Computed values

1. WMo (R-3m): PBE+rVV10L (remark: doubtful: it includes the strain energy of another functional's geometry) formation energy 0.40 eV per atom
2. cubic GaV₆Si (Pm-3), +3% biaxial strain in the (001) plane, other dimensions held: PBE magnetic moment 0.00 μB per atom
3. trigonal SnTiSe₄ (P-3m1): LDA lowest optical phonon at the zone centre (negative if imaginary) 26.31 cm⁻¹
4. tetragonal ZnPb₂F₆ (I4/mmm), at 5 GPa: rVV10 lattice constant a 3.979 Å, lattice constant c 15.23 Å, density 8.179 g/cm³, mean distance to the nearest neighbour 2.209 Å, shortest distance from Zn to its first shell of neighbours 1.989 Å, longest distance from Zn to its first shell of neighbours 1.995 Å
5. monoclinic Ga₃Al₃Sb₃Bi₂As (Cm), at 6 GPa: PBE lattice constant a 7.340 Å, lattice constant b 12.72 Å, lattice constant c 7.335 Å, density 5.902 g/cm³, mean distance to the nearest neighbour 2.537 Å, shortest distance from Al to its first shell of neighbours 2.421 Å
6. monoclinic Nb₃TaP₄ (C2), +2% uniaxial strain along [100], other dimensions held: PBE calculated band gap 0.00 eV
7. orthorhombic TiZr₂HfO₈ (C222), -1% biaxial strain in the (001) plane: LDA volume 13.0 Å³ per atom
8. monoclinic NiPtRu₂Ge₄ (Pm), +1.6% biaxial strain in the (001) plane: PBE volume 15.4 Å³ per atom
9. tetragonal TiSnPb₂O₆ (P4mm): PBE elastic constant C44 17.31 GPa, Poisson's ratio (Hill average) 0.315, longitudinal speed of sound in a polycrystal 3.800 km/s, transverse speed of sound in a polycrystal 1.973 km/s, elastic Debye temperature 268.2 K, hole mass (harmonic mean over directions) 0.705 m_e
10. rhombohedral Sn₄S₅Se₃ (R3m), +0.8% biaxial strain in the (0001) plane: MACE-MPA-0 (machine-learned potential) energy relative to the unstrained cell 0.784 meV/atom, mean in-plane stress, positive in tension 0.629 GPa
11. rhombohedral InB₃N₂As₂ (R3m), on the lattice of GaB3N2As2: PBEsol mean distance to the nearest neighbour 1.731 Å, mean distance from the In site to its 3 nearest neighbours 2.052 Å
12. ilmenite-type MgSnO3 (R-3): PBE static dielectric constant 11.0; vs experimental value: MgSnO3 (phase not stated): static permittivity 33 (ceramic, 293 K, at 1 MHz)
13. zincblende CdTe, on the lattice of HgTe: PBEsol (remark: without LO-TO splitting) highest zone-center phonon 140 cm⁻¹; vs experimental value: unstrained CdTe (F-43m): highest zone-centre phonon 141 cm⁻¹ (Raman scattering)
14. tetragonal Hf₄CN (I-4m2), -0.75% biaxial strain in the (001) plane: PBEsol calculated band gap 0.00 eV
15. Cu (Fm-3m): revPBE elastic constant C44 73.51 GPa, Poisson's ratio (Hill average) 0.334, longitudinal speed of sound in a polycrystal 4.718 km/s, transverse speed of sound in a polycrystal 2.354 km/s, elastic Debye temperature 340.4 K; vs experimental value: C44 75.6 GPa (single crystal, 293 K, adiabatic), Poisson's ratio 0.35 (annealed), longitudinal speed of sound 4660 m/s (sheet, grade M-1, acoustic wave velocities), transverse speed of sound 2325 m/s (fcc), Debye temperature 310 K (fcc, 298 K)
16. orthorhombic NiCo₃Si₈ (Pmmm): PBE volume 12.9 Å³ per atom